DFT results

Task: estimate the r2SCAN result for InPd₂SbZr₂ (space group I-42d).
Answer: volume per atom 21.4 Å^3/atom

Task: estimate the r2SCAN+rVV10 result for BaScAu2Sb2 (space group P-3m1).
Answer: volume per atom 25.8 Å^3/atom

Task: estimate the r2SCAN result for H₃KO₈Se₂ (space group P2₁/c).
Answer: volume per atom 13.7 Å^3/atom

Task: estimate the r2SCAN result for Ca₂N₃V (space group Cmc2₁).
Answer: volume per atom 15.0 Å^3/atom
As measured, Ca2N3V (C2/c) has a volume of 14.09 Å³/atom (293 K, diffraction).

Task: estimate the r2SCAN result for Pt2Ag3 (space group Pm).
Answer: volume per atom 16.3 Å^3/atom

Q: What does r2SCAN give for FeRh₃ (space group Cmmm)?
A: The volume per atom is 13.5 Å^3/atom.

Task: estimate the r2SCAN+U result for TlCeMgCl6 (space group P-31c).
Answer: volume per atom 31.6 Å^3/atom

Task: estimate the r2SCAN result for Ga₃Hf₃Ir (space group Cmcm).
Answer: volume per atom 17.6 Å^3/atom

Task: estimate the r2SCAN+rVV10 result for adamantane (C₁₀H₁₆) (space group P-42₁c).
Answer: volume per atom 7.0 Å^3/atom
When it is measured, the volume is 7.38 Å³/atom (diffraction).

Task: estimate the r2SCAN+rVV10 result for Br₃Fr₂Rb (space group P-3m1).
Answer: volume per atom 46.5 Å^3/atom

Task: estimate the r2SCAN result for Ge₂LuMn₂ (space group I4/mmm).
Answer: volume per atom 17.2 Å^3/atom

Q: What does r2SCAN give for HfMgPtRh (space group F-43m)?
A: The volume per atom is 16.4 Å^3/atom.

Task: estimate the r2SCAN+rVV10 result for Bi₂IrMg₆ (space group Immm).
Answer: volume per atom 25.0 Å^3/atom

Task: estimate the r2SCAN result for Cs₂F₅IMoO₄ (space group Cmc2₁).
Answer: volume per atom 19.2 Å^3/atom

Task: estimate the r2SCAN result for GeNb₂Rh₂Sn (space group Pm).
Answer: volume per atom 18.5 Å^3/atom

Task: estimate the r2SCAN result for Ga₂Hf₂Zr (space group P4/mbm).
Answer: volume per atom 19.4 Å^3/atom

Task: estimate the r2SCAN result for BNb₂ (space group I4/mcm).
Answer: volume per atom 13.7 Å^3/atom

Q: What does r2SCAN+U give for CoMgMnO₄ (space group P2/m)?
A: The volume per atom is 10.5 Å^3/atom.

Task: estimate the r2SCAN result for Ca₃Cu₃Pt (space group C2/m).
Answer: volume per atom 21.6 Å^3/atom

Q: What does r2SCAN+rVV10 give for C₅H₆Cl₂GaN (space group P-1)?
A: The volume per atom is 12.6 Å^3/atom.
When C5H6Cl2GaN (P-1) is measured, the volume is 13.29 Å³/atom (143 K, diffraction).

Task: estimate the r2SCAN+rVV10 result for Sn3SbSe2 (space group Pnma).
Answer: volume per atom 28.0 Å^3/atom

Q: What does r2SCAN+U give for CoO₄SrY (space group I4mm)?
A: The volume per atom is 11.9 Å^3/atom.

Task: estimate the r2SCAN result for ordered Ta₀.₃₇₅Nb₀.₆₂₅ (space group P4/mmm).
Answer: volume per atom 18.0 Å^3/atom

Task: estimate the r2SCAN+rVV10 result for Am₂CeP₃ (space group Immm).
Answer: volume per atom 24.1 Å^3/atom

Task: estimate the r2SCAN result for Zr2RhZn3 (space group R-3m).
Answer: volume per atom 16.4 Å^3/atom

Task: estimate the r2SCAN result for Cd₂Cl₂F₅K₃ (space group I4/mmm).
Answer: volume per atom 19.7 Å^3/atom

Q: What does r2SCAN+rVV10 give for Cl₆LiNaTe (space group P-31c)?
A: The volume per atom is 24.5 Å^3/atom.

Task: estimate the r2SCAN+rVV10 result for C₃₄H₄₂Cl₂N₂ (space group P-1).
Answer: volume per atom 8.5 Å^3/atom

Q: What does r2SCAN give for BaO₆SbTa (space group P-31c)?
A: The volume per atom is 15.8 Å^3/atom.

Q: What does r2SCAN+rVV10 give for PbS₄Sn₃ (space group Pm)?
A: The volume per atom is 24.5 Å^3/atom.

Q: What does r2SCAN+rVV10 give for Cl₆CsIn₂K₃ (space group C2/m)?
A: The volume per atom is 32.7 Å^3/atom.

Q: What does r2SCAN give for NpO₈PoV₂ (space group Imm2)?
A: The volume per atom is 14.1 Å^3/atom.